First-principles data

1. ZnSe₂O₅ [#60]: r²SCAN+rVV10 bulk modulus 74 GPa
2. CaGa₂O₄ [#33]: r2SCAN bulk modulus 88 GPa
3. NiSnSe [#198]: r²SCAN+rVV10 bulk modulus 103 GPa
4. PbHfS₃ [#62]: r²SCAN+rVV10 bulk modulus 86 GPa
5. TaIrSi [Pnma]: r2SCAN bulk modulus 279 GPa
6. PdTe₃ [#166]: r²SCAN+rVV10 bulk modulus 75 GPa
7. HfTa₂Nb₅ [#65]: r2SCAN bulk modulus 167 GPa
8. Tl₄BaSe₇ [#31]: r²SCAN+rVV10 bulk modulus 24 GPa
9. HfTiO4 [P2/c]: r2SCAN bulk modulus 167 GPa [measured: HfTiO4 (columbite-type (alpha-PbO2), disordered cations, Pbcn): bulk modulus = 147 GPa (ceramic, 300 K, high-pressure x-ray diffraction)]
10. Ti2V2AlC3 [P63/mmc]: r2SCAN bulk modulus 209 GPa
11. V₂W₂O₁₁ [#19]: r²SCAN+U bulk modulus 47 GPa
12. TaCuSi [#62]: r2SCAN bulk modulus 207 GPa
13. GeNb₃O₃Br₈F [#1]: r2SCAN bulk modulus 12 GPa
14. In₂C₃Te₃ [#156]: r²SCAN+rVV10 bulk modulus 47 GPa
15. LaNiAl₂ [#65]: PBEsol bulk modulus 86 GPa
16. Mg₂BeB₃CN [#156]: r2SCAN bulk modulus 188 GPa